Simulation summary

1. Ti4ON4 in Cmcm: DFT (r2SCAN) volume 9.7 Å³/atom
2. BeGaSiP₃ in P1: r2SCAN+rVV10 volume 17.7 Å³/atom
3. MnVO₃ in P-1: r2SCAN+U volume 10.6 Å³/atom
4. SrBiCoSbO6 in R3: r2SCAN+U volume 13.0 Å³/atom
5. NiSi₃ in R-3m: DFT (r2SCAN) volume 15.8 Å³/atom
6. YZn₃Ga in I4mm, spin-unpolarized: r2SCAN+rVV10 volume 17.6 Å³/atom
7. ScMoSbO6 in P21: r2SCAN+rVV10 volume 11.5 Å³/atom
8. Mo2SiO6 in P21: DFT (r2SCAN) volume 11.5 Å³/atom
9. Be4SiP4 in P63mc: DFT (r2SCAN) volume 14.7 Å³/atom
10. Cu2Co3O4 in Pc: r2SCAN+U volume 11.9 Å³/atom
11. K₂MoBr₆ in P4/mnc: r2SCAN+U+rVV10 volume 30.5 Å³/atom
12. LiSrLa₅Mo₂Tc₃O₁₈ in P1: hybrid DFT (HSE06) volume 12.6 Å³/atom
13. MgNb₂N₄ in Ima2: DFT (r2SCAN) volume 12.4 Å³/atom
14. CaV₂S₃ in R-3c: DFT (r2SCAN) volume 18.2 Å³/atom
15. LaMgAsS₄ in C2: r2SCAN+rVV10 volume 21.6 Å³/atom
16. Al2Ti2O7 in P1: DFT (r2SCAN) volume 10.4 Å³/atom
17. Gd₂Ni₂O₅ in Cmcm: r2SCAN+U volume 14.3 Å³/atom
18. MgMnFeS3 in R3m: r2SCAN+rVV10 volume 16.6 Å³/atom
19. MgMn₂Pd₃ in P2/m: DFT (r2SCAN) volume 15.0 Å³/atom
20. SrCrCoPdP₃ in Pnma: DFT (r2SCAN) volume 17.2 Å³/atom
21. TiPd₂Cu in P4/mmm: DFT (LDA) volume 13.5 Å³/atom
22. Cs₂Au₂Sn in I4/mmm: DFT (r2SCAN) volume 38.2 Å³/atom
23. LiBa4LaIr2O12 in R-3m: DFT (r2SCAN) volume 14.8 Å³/atom
24. Zn₃PtO₅ in C2/m: DFT (r2SCAN) volume 10.9 Å³/atom
25. cubic Laves phase CaIr₂: DFT (r2SCAN) volume 17.8 Å³/atom
26. fcc germanium: DFT (r2SCAN) volume 19.0 Å³/atom [experiment: Ge (Fd-3m): volume 22.63 Å³/atom (diffraction)]
27. Tc₄Os₃Al in P-1: DFT (r2SCAN) volume 14.1 Å³/atom
28. Hg₃(BH₄)₂Te₂ in C2: r2SCAN+rVV10 volume 15.7 Å³/atom
29. MgW₂N₄ in R-3m: DFT (r2SCAN) volume 9.6 Å³/atom
30. KBa2SrCrTiRu2O12 in P21/m: DFT (r2SCAN) volume 12.9 Å³/atom
31. Ta3Pt4C in Pm: DFT (r2SCAN) volume 14.9 Å³/atom
32. MgNiH2 in P4/mmm: DFT (r2SCAN) volume 8.4 Å³/atom